DFT results

We ran r²SCAN on Cu3Au-type Mn3Ge (biaxially strained by +2% in the (001) plane) and found that its lowest zone-center optical phonon frequency (negative if imaginary) is 169.7 cm⁻¹. We ran LDA on MgInBi (space group F-43m, no. 216) and found that its E_f is -0.09 eV atom⁻¹. When GaAlN2 (space group R3m, no. 160) (biaxially strained by +1% in the (10-10) plane) is calculated with r²SCAN, the strain energy is 2.848 meV/atom and the mean in-plane stress (negative in compression) is 4.141 GPa. We ran AM05 on YNiZn4 (space group P-6m2, no. 187) (remark: doubtful: it includes the strain energy of another functional's geometry) and found that its E_f is -0.34 eV atom⁻¹. When Rb2InLuS4 (space group P2/m, no. 10) (using the Rb2InScS4 cell parameters) is calculated with PBEsol, the lowest zone-center optical phonon frequency (negative if imaginary) is 55.55 cm⁻¹, the direction-averaged optical dielectric constant is 5.610 and the long-wavelength refractive index n∞ averaged over polarisation directions is 2.369. When Cs4Zn4AsP3 (space group Imm2) is calculated with evGW0@r²SCAN, the calculated band gap Eg is 1.07 eV. When TiRuNiZn (space group Pmmm, no. 47) (using the ScRuNiZn cell parameters) is calculated with PBEsol, the magnetic moment per atom is 0.00 μ_B/atom. We ran PBEsol on LaBiGa2O6 (space group R3) and found that its hole conductivity effective mass (directional harmonic mean) is 1.636 m₀, its GH is 73.61 GPa, its Hill Young's modulus EH is 190.3 GPa, its elastic tensor component C11 is 282.3 GPa and its elastic tensor component C12 is 135.8 GPa. When Ba2Cu3O5 (space group Cmmm, no. 65) is calculated with r²SCAN, the θD from the mean sound velocity is 378.7 K. When BeHg3Te4 (space group I-42m, no. 121) is calculated with r²SCAN, the mass per unit volume is 7.336 g/cm^3, the mean NN distance is 2.610 Å, the unit cell dimension a is 6.345 Å, the lattice constant c is 12.61 Å and the mean Be-site bond distance (CN = 4) is 2.469 Å. When NaAgMgSnS4 (space group I-4) is calculated with r²SCAN, the average volume per atom is 24.8 Å³ per atom. We ran LDA on Hf2SnS2Se4 (space group P3m1) (remark: doubtful: the gap is so narrow that the bands may be inverted) and found that its hole conductivity effective mass (directional harmonic mean) is 0.250 m₀. We ran r²SCAN on AlSbO4 (space group P3121) and found that its average volume per atom is 15.4 Å³ per atom. When PbZnS2 (space group R-3m, no. 166) is calculated with LDA, the E_f is -0.57 eV atom⁻¹. When L10 VIr (space group P4/mmm) is calculated with MACE-MPA-0 (machine-learned potential) (remark: without LO-TO splitting), the top zone-centre optical mode is 218 cm⁻¹. We ran GW (G0W0@HSE06) on C4O6 (space group P21/c) and found that its calculated band gap Eg is 6.70 eV. As measured, unstrained SnSe (Fm-3m) has a volume of 27.27 Å³/atom (diffraction). When α-SnSe (space group Pnma, no. 62) (+1.6% strain applied along the [100] axis) is calculated with LDA, the average volume per atom is 25.9 Å³ per atom. When Cu3SeS (space group R3) is calculated with LDA, the density of states within about 0.4 eV of the Fermi energy is 0.664 states/eV per atom and the Γ-point frequency of the computational cell's topmost phonon branch is 306.9 cm⁻¹. When B3N2P (space group I-4m2) is calculated with LDA (remark: doubtful), the hole conductivity effective mass (directional harmonic mean) is 0.275 m₀. Experimentally, unstrained CdO (rocksalt, Fm-3m) has a highest zone-centre phonon of 262 cm⁻¹ (infrared measurements). We ran HSE06 on rock-salt CdO (-0.8% strain applied along the [001] axis) (remark: without LO-TO splitting) and found that its top zone-centre optical mode is 271 cm⁻¹. When Ag2ZnSiS4 (space group I-4) (+1.6% uniaxial strain along [110]) is calculated with HISS, the average volume per atom is 20.9 Å³ per atom. When Be2ZnCdTe4 (space group Pm, no. 6) is calculated with sX-LDA, the calculated band gap Eg is 2.20 eV. When Cd2Hg3Te5 (space group R3m) (-1% biaxial strain in the (0001) plane) is calculated with PBEsol, the strain energy is 1.616 meV/atom and the mean in-plane stress (negative in compression) is -0.759 GPa. We ran HSE06 on MgCdSSe (space group Pmc21) and found that its calculated smallest valence-to-conduction band gap at the same k-point is 2.864 eV. We ran r²SCAN on NbTiVSi6 (space group Fmm2) and found that its density of states within about 0.2 eV of the Fermi energy is 0.434 states/eV per atom. We ran PET-MAD-S 1.6 (machine-learned potential) on half-Heusler ZrRuTe (remark: without LO-TO splitting) and found that its top zone-centre optical mode is 211 cm⁻¹. We ran r²SCAN on MgHfZrIn (space group P2/m) and found that its mass per unit volume is 7.886 g/cm^3, its average distance d_avg from Zr to the 12 nearest atoms is 3.122 Å and its average distance d_avg from Hf to the 12 nearest atoms is 3.122 Å. When ZnHg4S4Te (space group I-4) is calculated with PBEsol, the average volume per atom is 25.5 Å³ per atom. We ran HSE06 on AuAl (space group Pm-3m) and found that its density of states within about 0.2 eV of the Fermi energy is 0.309 states/eV per atom and its mean Fermi velocity ⟨vF⟩ is 11.25 10⁵ m/s. We ran LDA on Ta2Ge (space group I4/mcm) and found that its E_f is -0.33 eV atom⁻¹. We ran LDA on BaSrF4 (space group P4/mmm) and found that its calculated band gap Eg is 6.31 eV. When Ba2Ag5LaSe5S (space group Cm, no. 8) is calculated with PBEsol (remark: without LO-TO splitting), the top zone-centre optical mode is 230 cm⁻¹.